{"formula": "orthorhombic Ba2 Ge1 O3", "sg": "Pnma", "xc": "DFT-r2SCAN", "theoretical direct band gap [eV]": 2.89}
{"formula": "rutile stannic oxide", "sg": "P42/mnm", "case": "(110) surface", "measured": "SnO2 (rutile, P42/mnm): ionisation energy = 8.5 eV", "xc": "DFT-r2SCAN", "valence band maximum below the vacuum level [eV]": 7.68}
{"formula": "triclinic Ge1 S7 Ta1 W1", "sg": "P1", "xc": "r²SCAN+rVV10", "magnetic moment [μB per atom]": 0.00}
{"formula": "orthorhombic Be1 Ga2 Te2", "sg": "Pnna", "xc": "r²SCAN+rVV10", "cell volume per atom [Å^3/atom]": 25.9}